Calculations on MgCdHg2Se4 (space group I-42m) (-0.8% uniaxial strain along [100]) with DFT (PBEsol) yield a minimum optical phonon frequency ω_min at the Γ point (imaginary modes negative) of 23.23 cm-1. Calculations on KTl3F4 (space group Pm) with DFT (PBEsol) (remark: doubtful) yield a directionally averaged hole effective mass (harmonic mean) of 0.932 m_0. With PET-OMAD-S (machine-learned potential), we obtain for Cu2GaBS4 (space group I-4) a c44 of 61.72 GPa, a Poisson's ratio (Voigt–Reuss–Hill average) of 0.301, a polycrystalline P-wave velocity of 6.053 km s⁻¹, an isotropic aggregate VS of 3.231 km s⁻¹ and a Debye temperature from elastic constants of 427.1 K. Calculations on In3Al2P5 (space group I-4m2) (+2% biaxial strain in the (001) plane, other dimensions held) with DFT (r2SCAN) yield a calculated smallest direct gap of 1.560 eV. In the lab, In3Al2P5 (alloy, P63mc) shows a band gap of 2.23 eV (nanostructure, 300 K, photoluminescence).